Cd2AsBr [P3m1] (on the lattice of Cd2AsI) was studied in PBE+D3(BJ) (remark: doubtful: the k-mesh, or the interpolation on it, may be too coarse), where its single-crystal elastic constant C11 equals 41.42 GPa and its single-crystal elastic constant C12 equals 39.94 GPa.
Within PBE, NaTl-type NaIn is found to have an a-axis length of 7.461 Å, a mass density of 4.408 g/cm³ and a mean NN distance of 3.231 Å. As measured, NaIn (Fd-3m) has a = 7.312 Å (NaTl type (B32)) and a density of 4.7 g/cm³ (B32).
SnSi11 [R3] was studied in GFN1-xTB (tight binding), where its hole effective mass mh* harmonically averaged over directions equals 0.332 m_e, its polycrystalline shear modulus in the Voigt-Reuss-Hill approximation equals 42.07 GPa, its Young's modulus (Voigt–Reuss–Hill average) equals 108.0 GPa, its single-crystal elastic constant C11 equals 146.2 GPa and its single-crystal elastic constant C12 equals 55.33 GPa.
Within rev-vdW-DF2, WS2 [P63/mmc] (on the lattice of WSe2) is found to have a single-crystal elastic constant C33 of 9.56 GPa, a single-crystal elastic constant C44 of 8.52 GPa and a ν_VRH of 0.141.
Ge2ZrTiO6 [I4mm] was studied in LDA, where its enthalpy of formation equals -2.55 eV/atom.
TiPt2IrSi4 [Pm] was studied in MACE-MPA-0 (machine-learned potential), where its polycrystalline shear modulus in the Voigt-Reuss-Hill approximation equals 63.83 GPa, its Young's modulus (Voigt–Reuss–Hill average) equals 170.6 GPa, its ν_VRH equals 0.337, its longitudinal sound velocity vl (polycrystalline) equals 5.038 km/s, its polycrystalline shear wave velocity equals 2.501 km/s and its Debye characteristic temperature from elastic data equals 338.0 K.
CsYZr2O6 [P4/mmm] was studied in PET-OMat-S (machine-learned potential), where its min. optical phonon freq. at Γ (imag. as negative) equals -161.0 1/cm.
CdVO3 [Pm-3m] (under an applied pressure of 12 GPa) was studied in PBE, where its a-axis length equals 3.741 Å, its mass density equals 6.704 g/cm³, its mean NN distance equals 2.025 Å and its mean distance d_avg of the 12 nearest atoms from the Cd site equals 2.645 Å.
Within MACE-MPA-0 (machine-learned potential), WSiGe [P3212] (+0.75% [0001] uniaxial strain) is found to have a V/N of 14.2 A^3/atom.
Ba2NiZn2F10 [C2/m] was studied in r2SCAN, where its net magnetic moment μ equals 0.00 Bohr magnetons per atom.
An atomically thin sheet of V3S2Se4 was studied in PBEsol, where its mean NN distance equals 2.376 Å, its thickness excluding van der Waals radii equals 3.223 Å, its a-axis length equals 3.222 Å, its b-axis length equals 16.79 Å and its mean distance d_avg of the 6 nearest atoms from the V site equals 2.422 Å.
Within r2SCAN, MnCoNi2 [Pmmm] (-2.4% (001) biaxial strain) (remark: not the ground state) is found to have an electronic DOS in a window of about ±0.2 eV centered on the Fermi energy of 0.508 states/eV per atom, a mean magnitude of the group velocity on the Fermi surface of 4.491 10⁵ m/s, a spin polarization near the Fermi level of -47.79 % and a largest local magnetic moment (spin contribution) of 3.506 μ_B.
ordered AlAs0.875Sb0.125 [Pm] (+2.4% [010] uniaxial strain, lateral dimensions fixed) was studied in r2SCAN, where its hole effective mass mh* harmonically averaged over directions equals 0.325 m_e, its strain energy per atom equals 5.455 meV atom⁻¹ and its uniaxial stress (tension positive) equals 3.043 GPa.
ordered Mg0.5Zn0.5O [P4/mmm] (+3% [110] uniaxial strain) was studied in GW (G0W0@PBEsol), where its calculated minimum direct energy gap equals 4.443 eV. Experiment gives Mg0.5Zn0.5O (alloy, P63mc) a band gap of 4.5 eV (film).
An atomically thin sheet of NbSeSI2 was studied in GLLB-SC, where its calculated minimum direct energy gap equals 2.436 eV.
antimony(III) telluride [R-3m] (under an applied pressure of 6 GPa) was studied in PBE+D4, where its V/N equals 28.2 A^3/atom. In the lab, Sb2Te3 (R-3m) at ambient pressure shows a volume of 31.97 Å³/atom (302 K, diffraction).
Mo4PtNi3 [P4/mmm] was studied in PET-OMat-S (machine-learned potential), where its K0 equals 227 GPa.
Within PBEsol, LuGa3 [Pm-3m] is found to have a min. optical phonon freq. at Γ (imag. as negative) of 96.15 1/cm.
hexagonal nickel antimonide was studied in LDA, where its electronic DOS in a window of about ±0.2 eV centered on the Fermi energy equals 0.522 states/eV per atom and its mean magnitude of the group velocity on the Fermi surface equals 6.525 10⁵ m/s.
Within PBEsol, LiAlHf2O6 [Pmm2] (remark: doubtful: it includes the strain energy of another functional's geometry) is found to have an enthalpy of formation of -2.96 eV/atom.
Within r2SCAN, RuFe [Cmmm] is found to have an electronic DOS in a window of about ±0.2 eV centered on the Fermi energy of 0.789 states/eV per atom, a mean magnitude of the group velocity on the Fermi surface of 4.473 10⁵ m/s, a spin polarization near the Fermi level of 18.30 % and a largest local magnetic moment (spin contribution) of 3.061 μ_B.
Bi3SbTe6 [R3m] (-2.4% (0001) biaxial strain) was studied in PBE+D3(BJ), where its V/N equals 32.3 A^3/atom.
CuI [R3m] was studied in optB88-vdW, where its V/N equals 27.9 A^3/atom. Experimentally, CuI (F-43m) has a volume of 29.08 Å³/atom (diffraction).
Within PBEsol, MgCdSSe [P3m1] (+2.4% [11-20] uniaxial strain) is found to have a conduction-band effective mass of 0.16 m_e.